Simulation summary

crystal  symmetry  case  method  result
ZnInGaO4  R3m  -  r2SCAN+rVV10  formation energy -1.93 eV per atom
Cd2Mn3O8  C2/m  -  derived from a Pourbaix diagram (r2SCAN+U, with tabulated energies of ions and oxides)  largest driving force per Mn atom to decompose in water at pH 14 from 0.6 to 1.5 V 0.33 eV
TaZn  Fd-3m  -  r2SCAN meta-GGA  net magnetic moment 0.00 μB per atom
LuIr2  Fd-3m  -  r2SCAN meta-GGA  formation energy -0.88 eV per atom
Mn3FeB4  Imm2  -  DFT (PBE)  net magnetic moment 0.85 μB per atom
KZrVF6  F-43m  -  r2SCAN+U  volume 16.3 Å³ per atom
RbAuCl2  I4/mcm  gap: HSE06  the Bethe-Salpeter equation (on r2SCAN's bands)  binding energy of the lowest singlet exciton by the Bethe-Salpeter equation 1.233 eV; height of the first bright exciton above the lowest singlet 618 meV; total oscillator strength of the first bright exciton 0.97 per nm³; best-polarised oscillator strength of the first bright exciton 2.9 per nm³; height of the lowest singlet exciton above the lowest triplet 509.0 meV
NiMnFeO4  Imma  -  r2SCAN+rVV10  formation energy -1.76 eV per atom
NaNpGeO6  P312  -  HSE06 hybrid DFT  computed band gap 2.86 eV
Cs3AuO  P63/mmc  -  r2SCAN+rVV10  net magnetic moment 0.00 μB per atom
LuSb3F12  Cm  -  r2SCAN meta-GGA  net magnetic moment 0.00 μB per atom
Y3Mg3Al2Si  P-6  -  r2SCAN meta-GGA  formation energy -0.43 eV per atom
BaMg2AgIn  I4mm  -  r2SCAN meta-GGA  density 4.77 g/cm³; energy above competing phases 39 meV/atom; cohesive energy 2.43 eV/atom; states at Fermi level 0.87 per eV per atom
Mg4Ni2GeO8  I4/mmm  -  HSE06 hybrid DFT  computed band gap 4.95 eV
Pt2SnSi  P21/m  -  r2SCAN meta-GGA  net magnetic moment 0.00 μB per atom
LiAuO2  C2/m  -  HSE06 hybrid DFT  computed band gap 2.97 eV